Calculated properties

| Formula | Space group | System | Method | Remark | Calculated electronic band gap [eV] | experimental value |
|---|---|---|---|---|---|---|
| ZrSiO4 | P4/nbm | - | GGA-PBEsol | - | 3.45 | ZrSiO4 (amorphous): band gap 6.0 eV |
| In2N4ScY | Cm, No. 8 | - | GW (G0W0 from PBE) | - | 1.70 | - |
| O6PbV2 | C2/m, No. 12 | +1% biaxial strain in the (001) plane | r2SCAN+rVV10 | - | 2.29 | unstrained O6PbV2 (Pnma): band gap 2.6 eV |
| ordered Ta0.5Nb0.5C | P-6m2, No. 187 | at 3 GPa | WC | - | 0.00 | - |
| Al3Ba3Ge2Si | R32, No. 155 | - | SCAN | - | 0.00 | - |
| ordered Sc0.8Al0.2N | R-3m, No. 166 | +2.4% biaxial strain in the (0001) plane | GGA-PBE | doubtful: the gap is so narrow that the bands may be crossed or inverted | 0.08 | - |
| Ba2O6RuTi | Pmm2, No. 25 | +0.75% shear strain between [010] and [100] | GGA-PBEsol | - | 0.00 | - |
| CdI2-type Br2Fe | P-3m1, No. 164 | - | vdW-DF | - | 0.00 | - |